rVV10 predicts that InAlTeS2 [Cm, No. 8] has a hole mass (harmonic mean over directions) of 0.523 m_e, a shear modulus (Hill average) of 14.25 GPa, a Young's modulus (Hill average) of 37.45 GPa, a highest zone-centre vibration of the computed cell of 451.7 cm⁻¹, an energy of mixing from InAlS3 and InAlTe3 in the Cmc21 structure of 48.33 meV/atom and a Poisson's ratio (Hill average) of 0.314. PET-OMAD-S+D3(BJ) (machine-learned potential) predicts that Zn2In2S5 [R3m, No. 160] has a volume of 20.9 Å³/atom. Experiment gives it a volume of 22.00 Å³/atom (diffraction). r2SCAN predicts that a (110)-cut slab of Zr3AlN (~10 Å thick) has a work function of 3.28 eV. r2SCAN predicts that AlB2-type MgB2 [P6/mmm, No. 191] has a lattice constant a of 3.071 Å and a lattice constant c of 3.502 Å. As measured, MgB2 (P6/mmm) has a = 3.086, c = 3.521 Å (hexagonal). r2SCAN gives the point defect Te_Se in Zr2Se [P63/mmc, No. 194] (1/8 substitution) a substitution energy of 1.44 eV. r2SCAN gives Fr5Br2I3 [C2/m] a formation energy of -1.91 eV/atom. HSE06 predicts that Al5N4As [Cm, No. 8] has a density of states within about 0.4 eV of the Fermi level of 0.087 states/eV per atom. PET-OMAD-S (machine-learned potential) predicts that a neutral H interstitial in SrYGa [P4/nmm] (24-atom cell, from the pure elements) has a formation energy of -0.49 eV. HSEsol predicts that La2Pd5Ge2 [P4/mmm] has a density of states within about 0.4 eV of the Fermi level of 0.376 states/eV per atom. v2-sregTM gives the point defect Au_Pd in Y2PdGa [P21/m, No. 11] (1/8 substitution) a density of states within about 0.4 eV of the Fermi level of 0.701 states/eV per atom. r2SCAN predicts that CdVO3 [Pnma] has a largest spin moment on one atom of 0.785 μB. HSE06 gives a (101)-cut slab of SrNi4Sn2 (thickness ≈ 8 Å, Pt substituted for the outermost Ni) a work function of 3.84 eV.